Calculated properties

Ge2Bi2Se5 (P-3m1, no. 164), isolated sheet, 2-layer-thick film by r2SCAN+rVV10 → cleavage energy 0.3 J/m²
orthorhombic barium orthosilicate (Pnma, no. 62), La-on-Ba substitution (20-fold site), 1 out of 8 by PBEsol → lattice constant a 7.470 angstrom, b 5.766 angstrom, unit-cell parameter c 10.21 angstrom, average distance from the dopant site to its nearest neighbor 2.421 angstrom, relative variation of the volume per atom -0.339 %
rhombohedral LAO by MACE-MPA-0+D3(BJ) (machine-learned potential) → cell volume per atom 11 Å³/atom [measured: volume = 10.85 Å³/atom (diffraction)]
CdMg4O5 (Immm, no. 71), (010) surface plane, slab thickness = 8.7 Å by PBE+D3(BJ) → theoretical band gap 2.2 eV